{"formula": "Cr8Sr5RbP8", "sg": "Cm", "xc": "r²SCAN+rVV10", "volume [Å^3/atom]": 22}
{"formula": "Ni6ZnGa5", "sg": "P6/mmm", "xc": "DFT-r2SCAN", "volume [Å^3/atom]": 14}
{"formula": "(0001)-oriented Ti2NS2 surface", "sg": "R-3m", "xc": "DFT-r2SCAN", "specific surface energy [J/m²]": 0.0}
{"formula": "rhombohedral Sb2Se3", "xc": "r²SCAN+D4", "volume [Å^3/atom]": 27, "experiment": "Sb2Se3 (Pnma): volume 26.92 Å³/atom (diffraction)"}
{"formula": "SrB2O3F2", "sg": "P21/c", "xc": "DFT-r2SCAN", "E_compound − E_competing phases [meV atom⁻¹]": 8}
{"formula": "(10-11)-oriented BeO surface", "sg": "R3m", "xc": "DFT-r2SCAN", "remark": "may be polar", "specific surface energy [J/m²]": 1.9}
{"formula": "W8HSe16", "sg": "P-6m2", "xc": "DFT-r2SCAN", "net magnetic moment μ [Bohr magnetons per atom]": 0.0}
{"formula": "Al2Ca4Sb2Se3", "sg": "R-3m", "xc": "DFT-HSE06", "calculated lowest direct bandgap [eV]": 2.34, "calculated band gap with SOC [eV]": 1.18}
{"formula": "ThNH", "sg": "P4/nmm", "xc": "DFT-r2SCAN", "net magnetic moment μ [Bohr magnetons per atom]": 0.0}
{"formula": "Pd15Mn8Ge8H", "sg": "F-43m", "xc": "DFT-r2SCAN", "volume [Å^3/atom]": 15}
{"formula": "CdI2", "sg": "Ibam", "xc": "HSE06+D3", "heat of formation [eV per atom]": -0.6, "experiment": "CdI2 (phase not stated): formation enthalpy -48.6 kcal/mol (298 K)"}
{"formula": "NiSc2As", "sg": "Pmc21", "xc": "DFT-r2SCAN", "density [g/cc]": 5.26, "E_compound − E_competing phases [meV atom⁻¹]": 41, "cohesive energy of the solid [eV per atom]": 4.88, "density of states at the Fermi level [per eV per atom]": 0.48}
{"formula": "MoPo2O7", "sg": "P21/c", "case": "K interstitial (K(i))", "xc": "the study of a defect (r²SCAN, against HSE06's band edges, with one trapped carrier's self-interaction removed)", "ΔE_f of the defect at midgap under optimal growth conditions for its formation [eV]": 2.12, "E_f(K_i) at E_F = E_VBM + E_g/2 with μ_K at its elemental value [eV]": -1.59}
{"formula": "(100)-oriented Ga2Ru5Zr2 surface", "sg": "Cmcm", "xc": "DFT-r2SCAN", "specific surface energy [J/m²]": 2.0}
{"formula": "KSr3Pb3Cl13", "sg": "R3", "xc": "an optimally tuned hybrid (PBE-based)", "tuned SR EXX fraction [%]": 44.9, "mean-square spread of the Wannier orbital chosen for optimal tuning [Å²]": 1.44}
{"formula": "Mn7Ge2Si", "sg": "I4/mmm", "xc": "DFT-r2SCAN", "elastic shear modulus [GPa]": 73, "Young's modulus (Y) [GPa]": 181}
{"formula": "(11-4)-oriented N2O7S3F6 surface", "sg": "P1", "xc": "r²SCAN+rVV10", "specific surface energy [J/m²]": 0.1}
{"formula": "Ba16Hf15TeO48", "sg": "R3m", "xc": "DFT-r2SCAN", "elastic shear modulus [GPa]": 101, "Young's modulus (Y) [GPa]": 252}
{"formula": "ReW5KAsTe7", "sg": "P1", "xc": "DFT-r2SCAN", "volume [Å^3/atom]": 26}
{"formula": "Sn2Pd2Ir2Hf4SbAs", "sg": "C2", "xc": "DFT-r2SCAN", "heat of formation [eV per atom]": -0.9}
{"formula": "Hf5Y6N9", "sg": "R3m", "xc": "DFT-r2SCAN", "density [g/cc]": 8.88, "E_compound − E_competing phases [meV atom⁻¹]": 35, "cohesive energy of the solid [eV per atom]": 6.74, "density of states at the Fermi level [per eV per atom]": 0.26}
{"formula": "(001)-oriented Al3Ir4ZrCa surface", "sg": "P4/mmm", "xc": "DFT-r2SCAN", "electron work function [eV]": 2.7}
{"formula": "Hf4Bi4Ba3K4RbO24", "sg": "P-43m", "xc": "DFT-r2SCAN", "volume [Å^3/atom]": 14}
{"formula": "ScY3O6", "sg": "R3", "xc": "DFT-HSE06", "calculated lowest direct bandgap [eV]": 6.26}